K2SbO2(PO4) (Pnma): calculated and measured properties

Volume. Measurements give 15.32 Å³/atom (diffraction). Calculations give 14.99 Å³/atom with r2SCAN+rVV10 and 15.35 Å³/atom with DFT (r2SCAN).

Density. Measurements give 3.53 g/cm³ (orthorhombic, X-ray density from cell) and 3.5 g/cm³ (orthorhombic, directly measured density). Calculations give 3.54 g/cm³ with DFT (r2SCAN) and 3.62 g/cm³ with r2SCAN+rVV10.